Calculated properties

- Mn3Si (I4/mmm): r2SCAN V/N 12 Å³ per atom; vs experiment: Mn3Si (Fm-3m): volume = 11.67 Å³/atom (diffraction)
- CePdSi (P6<sub>3</sub>/mmc, hexagonal): r2SCAN V/N 21 Å³ per atom
- κ-Hf<sub>9</sub>Mo<sub>4</sub>Ge: r2SCAN V/N 20 Å³ per atom
- Mg6NiPd5 (Cmmm): r2SCAN V/N 15 Å³ per atom
- Hf<sub>2</sub>Ga (I4/mcm, tetragonal): r2SCAN V/N 20 Å³ per atom; vs experiment: volume = 19.74 Å³/atom (diffraction)
- Na4Dy3TmSe8 (R-3m, No. 166): r2SCAN+rVV10 V/N 25 Å³ per atom
- Au<sub>5</sub>Zn<sub>2</sub>In (Cmmm, orthorhombic): r2SCAN V/N 17 Å³ per atom
- IrPTe (Pca2<sub>1</sub>, orthorhombic): r2SCAN V/N 19 Å³ per atom
- W<sub>5</sub>CrIr<sub>6</sub> (Immm, orthorhombic): r2SCAN V/N 15 Å³ per atom
- PdAu<sub>6</sub>Zn (I4/mmm, tetragonal): r2SCAN V/N 17 Å³ per atom
- Rb<sub>3</sub>HI<sub>2</sub> (P-3m1, trigonal): r2SCAN+rVV10 V/N 41 Å³ per atom
- C<sub>6</sub>H<sub>2</sub>Br<sub>2</sub>N<sub>2</sub>O (P2<sub>1</sub>2<sub>1</sub>2<sub>1</sub>, orthorhombic): r2SCAN+rVV10 V/N 14 Å³ per atom; vs experiment: volume = 13.87 Å³/atom (200 K, diffraction)
- Zr2Pd9Bi (P4/mmm): r2SCAN V/N 16 Å³ per atom
- Tm6SeO12 (R-3): r2SCAN V/N 12 Å³ per atom
- Na3V(BO3)(PO4) (P21/m): r2SCAN+U V/N 12 Å³ per atom
- TaNb<sub>2</sub>C<sub>2</sub> (Immm, orthorhombic): r2SCAN V/N 13 Å³ per atom